DFT (LDA) gives the (11-20) surface of w-BN [P63mc] (11.5 Å film) a calculated E_gap of 3.87 eV. As measured, bulk BN (hexagonal, P63/mmc) has a band gap of 6.4 eV (approximate). WC gives a neutral O_i center in hexagonal ZrTaB4 [P6/mmm] (supercell of 24 atoms) an electronic DOS in a window of about ±0.4 eV centered on the Fermi energy of 0.208 states/eV per atom. PBE+D2 predicts that an atomically thin sheet of hexagonal indium(II) telluride [P63/mmc] (2 layers thick) has an electron affinity (EA) of 4.11 eV. SCAN gives a Bi_Nb center in cubic niobium(II) oxide [Pm-3m] (1 of 12 replaced) an electronic DOS in a window of about ±0.4 eV centered on the Fermi energy of 0.347 states/eV per atom. DFT-r2SCAN gives the O3-type sodium thiochromite (11-20) surface (5.3 Å thick film) a calculated E_gap of 0.15 eV. TPSS predicts that the trigonal ordered Mg0.5Zn0.5O (11-20) surface [P3m1] (9.9 Å thick film) has a calculated E_gap of 2.15 eV. In experiments on Mg0.5Zn0.5O (alloy, P63mc), the band gap is 4.5 eV (film). DFT-r2SCAN gives a Cl_O center (3-fold site) in orthorhombic ordered Sn0.5Si0.5O2 [Cmmm] (1 of 16 replaced) a calculated widest DOS gap near the Fermi level E_F of 1.835 eV and a calculated HOMO-LUMO energy gap ΔE_HL of 0.000 eV. SevenNet-0+D3(BJ) (machine-learned potential) predicts that a neutral Bi_Sb center (site 3 of 3) in monoclinic BiSb3SeTe5 [Cm] (30-atom cell, μ_i = μ_i(pure element)) has a formation energy of -0.30 eV. DFT (LDA) gives the rhombohedral ordered Ge0.75Si0.25 (11-20) surface [R3m] (H-capped slab of thickness 5.9 Å) a slab thickness between the outermost non-H nuclei of 3.920 angstrom and a smallest separation between two non-hydrogen atoms of 2.373 angstrom. DFT-PBEsol gives orthorhombic La3Rh3SnSb2 [Amm2] a cell volume per atom of 22.2 Å3/atom. DFT-r2SCAN predicts that orthorhombic HfZr3Au6In6 [Fmm2] has an electronic DOS in a window of about ±0.4 eV centered on the Fermi energy of 0.593 states/eV per atom. DFT-r2SCAN predicts that monoclinic TaNb3V2C6 [C2/m] has an electronic DOS in a window of about ±0.4 eV centered on the Fermi energy of 0.401 states/eV per atom. DFT-PBE predicts that an atomically thin sheet of orthorhombic NiNb2S5 [Cmcm] (2 layers thick) has an electronic DOS in a window of about ±0.2 eV centered on the Fermi energy of 0.216 states/eV per atom. rev-vdW-DF2 gives Pb3CSe [P3m1] a cell volume per atom of 25.4 Å3/atom. DFT-PBE predicts that a neutral V_Nb center (site 1 of 2) in monoclinic TiNb2TaC4 [P2/m] (supercell of 32 atoms) has an average nearest-neighbor outward relaxation at the defect site of 0.042 angstrom and a largest displacement magnitude among host-lattice atoms of 0.093 angstrom. DFT (LDA) gives an atomically thin sheet of rhombohedral CaNiPI [R3m] (2 layers thick) (remark: doubtful) a cleavage energy E_cl of 0.18 J/m^2. DFT-PBEsol gives orthorhombic PtNi2Al3 [Cmmm] an electronic DOS in a window of about ±0.4 eV centered on the Fermi energy of 0.390 states/eV per atom. optB88-vdW gives the (100) surface of Ga2AlSbAs2 [I-4m2] (8.2 Å film) a calculated E_gap of 0.80 eV. DFT-PBE predicts that an Al_Ge center in trigonal cadmium germanium nitride [P3m1] (doped with 11.1% aluminum, biaxially strained by +1% in the ordered crystal's own (0001) plane) has a unit-cell edge length a of 3.360 angstrom, a cell length c of 5.802 angstrom, an avg. dopant–NN distance of 1.807 angstrom and an atomic volume change ΔΩ/Ω_0 of -0.231 %. DFT-PBEsol predicts that Mg2Cd2SeS3 [Cm] has a ΔE_f of -0.99 eV/atom. DFT-PBE predicts that monoclinic In2GaP2As [Cm] has a cell volume per atom of 25.5 Å3/atom. DFT-r2SCAN predicts that the trigonal GaAl2As3 (11-20) surface [P3m1] (8.0 Å thick film) has an electron affinity (EA) of 4.07 eV. PW91 gives a neutral Zn-on-Hf antisite in C15 HfZn2 [Fd-3m] (24-atom cell, Hf-rich) (remark: doubtful: it includes the strain energy of another functional's geometry) a formation energy of 0.68 eV. HSE06@PBE predicts that a sheet of Sb2SSeTe [Pm] (1 layer) (remark: doubtful) has a valence band maximum below the vacuum level of 5.34 eV.